Simulation summary

formula & space group & case & functional & remark & result & expt. \\
\hline
WNi2Pd2 & Cm & - & r2SCAN meta-GGA & - & mean density of states in a window of roughly ±0.4 eV centred on E$_F$ 0.829 states/eV per atom; ω$_{max}$(Γ) of the simulation cell 241.6 cm-1; alloy formation enthalpy from the I4/m parent compounds WPd$_4$ and WNi$_4$ 60.71 meV/atom & - \\
BaSrIn4O8 & P-31m & - & r2SCAN+D3(BJ)-ATM & - & heat of formation -2.0 eV/atom & - \\
tetragonal ScTaO$_4$ (scandium orthotantalate) & I$\bar{4}$m2 & uniaxial strain ε = -0.75% along [001] & PET-OMAD-S (machine-learned potential) & without LO-TO splitting & maximum zone-center phonon frequency (no LO-TO splitting) 669 cm-1 & - \\
RbIn4I5 & I4/m & +2.25% biaxial strain in the (001) plane, other dimensions held & PBE0+SOC & - & calculated minimum direct energy gap 3.148 eV; energy relative to the unstrained structure 4.383 meV/atom; average in-plane stress (tensile positive) 0.627 GPa & - \\
ZrSe2Br2 & C2/m & - & evGW@r2SCAN & - & calculated minimum direct energy gap 2.896 eV & - \\
trigonal SrTa$_2$S$_6$ & P$\bar{3}$1m & - & optB86b-vdW & - & heat of formation -1.3 eV/atom & - \\
AlN & P42/mnm & - & HSE06 hybrid DFT & - & heat of formation -1.5 eV/atom & AlN (P63mc): formation enthalpy -76.1 kcal/mol, or -1.65 eV/atom (298 K, dissociation pressure) \\
rhombohedral ScNaTe$_2$ & R3m & - & mBEEF & - & average electron effective mass 0.82 m0 & - \\
tetragonal AuCu$_2$Zn & I$\bar{4}$m2 & - & optB86b-vdW & - & heat of formation -0.1 eV/atom & - \\
BaScSe2 & R-3m & - & DFT (PBEsol) & without LO-TO splitting & maximum zone-center phonon frequency (no LO-TO splitting) 226 cm-1 & - \\
AgInSnS4 & I-4 & - & TASK & - & directional harmonic mean hole mass ⟨1/m$_h$*⟩⁻¹ 0.926 m0 & - \\
tetragonal Cu$_4$P & I4/m & - & MACE-MPA-0 (machine-learned potential) & - & bulk modulus K 129 GPa & - \\
monoclinic LaIn$_2$BiTe$_4$ & P2/m & +3.6% (001) biaxial strain & DFT (PBEsol) & - & volume 35 Å³ per atom & - \\
NbTiC2 & Pmmn & - & DFT (PBEsol) & - & Θ$_D$ (elastic) 861.4 K & - \\
tetragonal Ba$_2$BeN$_2$ & I4/mmm & uniaxial strain ε = +0.75% along [100] & PBEsol+D3(BJ) & doubtful & average high-frequency dielectric constant 6.848; polarization-averaged long-wavelength refractive index 2.617 & - \\
tetragonal LaVO4 & I41/amd & at 1.5 GPa & TPSS & - & calculated energy gap 3.0 eV & LaVO4 (P21/c): optical gap 3.4 eV (roughly, from a Tauc plot that assumes an indirect gap, at room temperature, by diffuse reflectance, on a polycrystal) \\